Simulation summary

In experiments on TiSe2 (P-3m1), the volume is 21.60 Å³/atom (diffraction). Calculations on TiSe₂ (R-3c, no. 167) with r2SCAN+rVV10 yield a V/N of 23.2 Å³/atom.